Calculated properties

| formula | space group | case | method | remark | result | expt. |
|---|---|---|---|---|---|---|
| Ca5Ga2N4 | P21/c | Sc substituting for Ca (site 3 of 3), 1 in 20 | DFT-r2SCAN | - | lattice constant a 6.033 angstrom; cell parameter along the b axis 14.15 angstrom; lattice parameter c 4.833 angstrom; average bond length at the dopant site (4 nearest neighbors) 2.191 angstrom; relative change in volume per atom -1.357 % | - |
| SnGeSeTe | Pm | - | DFT-PBEsol | - | lattice constant a 4.193 angstrom; cell parameter along the b axis 4.193 angstrom; lattice parameter c 6.150 angstrom | - |
| Cd5ZnS4Se2 | Pmm2 | In substituting for Cd (next to 2 S and 2 Se), 1 in 20 | DFT-r2SCAN | - | lattice constant a 4.155 angstrom; cell parameter along the b axis 12.55 angstrom; lattice parameter c 5.901 angstrom; average bond length at the dopant site (4 nearest neighbors) 2.586 angstrom; relative change in volume per atom 0.830 % | - |
| 3R-YCuO2 | - | P dopant on a Cu site, 1 out of 13 | DFT-HSE06 | - | lattice constant a 3.527 angstrom; lattice parameter c 17.12 angstrom; average bond length at the dopant site (2 nearest neighbors) 1.867 angstrom; relative change in volume per atom 0.247 % | - |
| La2Zn6Ge3 | P-62m | Ga dopant on a Zn site (7-fold site), 1 out of 18 | DFT-r2SCAN | - | lattice constant a 7.689 angstrom; lattice parameter c 4.132 angstrom; average bond length at the dopant site (7 nearest neighbors) 2.765 angstrom; relative change in volume per atom 0.318 % | - |
| C40 TaSi2 | P6422 | Au substituting for Ta, 5.56% Au | DFT-r2SCAN | - | lattice constant a 4.772 angstrom; lattice parameter c 6.592 angstrom; average bond length at the dopant site (10 nearest neighbors) 2.772 angstrom; relative change in volume per atom 0.369 % | - |
| Ag3In | I4/mmm | Ga dopant on an In site, x_Ga = 12.5% | DFT-r2SCAN | doubtful: the k-mesh, or the interpolation on it, may be too coarse | lattice constant a 4.145 angstrom; lattice parameter c 8.469 angstrom | - |
| Hf3Se4 | C2/m | - | DFT-r2SCAN | - | lattice constant a 14.24 angstrom; cell parameter along the b axis 3.633 angstrom; lattice parameter c 6.675 angstrom; D_calc 9.205 g/cm3; average nearest-neighbor distance ⟨dNN⟩ 2.674 angstrom; ∠(a, c) of the conventional cell 117.2 ° | - |
| Pt2Co2SiGe | P4mm | - | DFT-r2SCAN | - | lattice constant a 3.592 angstrom; lattice parameter c 6.125 angstrom | - |
| Ba2CuO3 | Immm | La dopant on a Ba site, 1 out of 10 | DFT-r2SCAN | - | lattice constant a 3.742 angstrom; cell parameter along the b axis 4.169 angstrom; lattice parameter c 12.96 angstrom; average bond length at the dopant site (7 nearest neighbors) 2.552 angstrom; relative change in volume per atom -0.993 % | - |
| rock-salt SrO | Fm-3m | Er dopant on a Sr site, x_Er = 25% | DFT-PBEsol | - | lattice constant a 5.046 angstrom; average bond length at the dopant site (6 nearest neighbors) 2.523 angstrom; relative change in volume per atom -5.051 % | - |
| RhPtCuAl | F-43m | Ir dopant on a Pt site, 1 out of 8 | DFT-r2SCAN | - | lattice constant a 5.965 angstrom; average bond length at the dopant site (8 nearest neighbors) 2.565 angstrom; relative change in volume per atom -0.230 % | - |
| Zr2TaC2 | C2/c | - | DFT-r2SCAN | - | lattice constant a 5.591 angstrom; cell parameter along the b axis 9.949 angstrom; lattice parameter c 5.581 angstrom | - |
| PbTi3O7 | P21/m | Zr dopant on a Ti site (site 3 of 3), 1 out of 12 | DFT-r2SCAN | - | lattice constant a 6.657 angstrom; cell parameter along the b axis 3.819 angstrom; lattice parameter c 10.81 angstrom; average bond length at the dopant site (6 nearest neighbors) 2.094 angstrom; relative change in volume per atom 1.721 % | - |
| LaGe5 | Immm | Al dopant on a Ge site (10-fold site), 1 out of 20 | DFT-r2SCAN | - | lattice constant a 3.960 angstrom; cell parameter along the b axis 6.364 angstrom; lattice parameter c 10.05 angstrom; average bond length at the dopant site (10 nearest neighbors) 2.954 angstrom; relative change in volume per atom -0.344 % | - |
| Ti2Co | - | slab cut parallel to the (001) plane, ~10 Å slab cut parallel to the {100} planes of the cubic parent structure | DFT-PBEsol | - | lattice constant a 2.953 angstrom; average nearest-neighbor distance ⟨dNN⟩ 2.501 angstrom; separation of the outermost nuclei along the surface normal 7.538 angstrom | - |
| BiAlO3 | - | slab cut parallel to the (001) plane, thickness t ≈ 10 Å (ordered-cell indices) | DFT-PBEsol | - | lattice constant a 5.063 angstrom; cell parameter along the b axis 5.325 angstrom; average nearest-neighbor distance ⟨dNN⟩ 1.847 angstrom; separation of the outermost nuclei along the surface normal 7.996 angstrom | - |
| Sr3Au2Rh2Ge4 | C2/m | Co substituting for Rh, 1 in 6 | DFT-r2SCAN | - | lattice constant a 6.182 angstrom; cell parameter along the b axis 25.40 angstrom; lattice parameter c 4.339 angstrom; average bond length at the dopant site (4 nearest neighbors) 2.393 angstrom; relative change in volume per atom 0.016 % | - |
| W3MoSeTe7 | P3m1 | Bi substituting for Te (site 3 of 7), 1 in 21 | r2SCAN+rVV10 | - | lattice constant a 3.502 angstrom; lattice parameter c 28.24 angstrom; average bond length at the dopant site (3 nearest neighbors) 2.868 angstrom; relative change in volume per atom -0.016 % | - |
| Ca2Au3Zn4Al | C222 | Cd dopant on a Zn site (site 1 of 3), 1 out of 12 | DFT-PBEsol | - | lattice constant a 5.783 angstrom; cell parameter along the b axis 5.800 angstrom; lattice parameter c 11.54 angstrom; average bond length at the dopant site (8 nearest neighbors) 2.822 angstrom; relative change in volume per atom 1.242 % | - |
| ScVAs2O8 | C2/m | - | DFT-r2SCAN | - | lattice constant a 8.144 angstrom; cell parameter along the b axis 5.520 angstrom; lattice parameter c 6.503 angstrom; D_calc 4.246 g/cm3; average nearest-neighbor distance ⟨dNN⟩ 1.743 angstrom; average distance d_avg from As to the 4 nearest atoms 1.700 angstrom | - |
| α-NaVO3 | C2/c | - | DFT-HSE06 | - | lattice constant a 10.69 angstrom; cell parameter along the b axis 9.655 angstrom; lattice parameter c 5.893 angstrom | a = 10.543, b = 9.458, c = 5.876 Å (powder XRD, on the paper's own axes) |
| VNi2Ga | P4/mmm | - | DFT-r2SCAN | - | lattice constant a 2.628 angstrom; lattice parameter c 6.838 angstrom; D_calc 8.369 g/cm3; average nearest-neighbor distance ⟨dNN⟩ 2.510 angstrom; shortest interatomic distance 2.495 angstrom | - |
| SbTe | P-3m1 | Ti dopant on a Sb site (site 3 of 3), 1 out of 18 | r2SCAN+D3(BJ) | - | lattice constant a 4.314 angstrom; lattice parameter c 23.36 angstrom; average bond length at the dopant site (3 nearest neighbors) 2.855 angstrom; relative change in volume per atom -2.020 % | - |
| Ti3AlN2 | P63/mmc | - | DFT-r2SCAN | - | lattice constant a 2.981 angstrom; lattice parameter c 18.48 angstrom | - |
| In2GaAl3P6 | Pm | - | DFT-r2SCAN | - | lattice constant a 6.879 angstrom; cell parameter along the b axis 3.966 angstrom; lattice parameter c 9.722 angstrom | - |
| Cu2In3Ga | P-4m2 | Ag substituting for In (site 2 of 3), 1 in 12 | DFT-r2SCAN | - | lattice constant a 4.341 angstrom; lattice parameter c 6.162 angstrom; average bond length at the dopant site (4 nearest neighbors) 2.729 angstrom; relative change in volume per atom -1.304 % | - |
| Ti8Ta2C5 | P-1 | Mo dopant on a Ti site (site 2 of 4), 1 out of 16 | DFT-PBEsol | - | lattice constant a 3.064 angstrom; cell parameter along the b axis 5.933 angstrom; lattice parameter c 10.98 angstrom; average bond length at the dopant site (3 nearest neighbors) 2.081 angstrom; relative change in volume per atom -0.392 % | - |
| Ti2Ta2C3 | P-1 | - | DFT-r2SCAN | - | lattice constant a 3.117 angstrom; cell parameter along the b axis 5.326 angstrom; lattice parameter c 5.413 angstrom; D_calc 9.727 g/cm3; average nearest-neighbor distance ⟨dNN⟩ 2.128 angstrom; average distance d_avg from Ta to the 5 nearest atoms 2.201 angstrom | - |
| NbNi2Zn3 | P4/mmm | Pt dopant on a Ni site, 1 out of 8 | DFT-r2SCAN | - | lattice constant a 2.867 angstrom; lattice parameter c 9.665 angstrom; average bond length at the dopant site (8 nearest neighbors) 2.567 angstrom; relative change in volume per atom 1.815 % | - |
| TaW2Mo | F-43m | - | DFT-r2SCAN | - | lattice constant a 6.380 angstrom; D_calc 16.48 g/cm3; average nearest-neighbor distance ⟨dNN⟩ 2.763 angstrom; shortest interatomic distance 2.763 angstrom | - |
| InGa5P4As2 | Cm | - | DFT-r2SCAN | - | lattice constant a 14.73 angstrom; cell parameter along the b axis 3.942 angstrom; lattice parameter c 9.419 angstrom | - |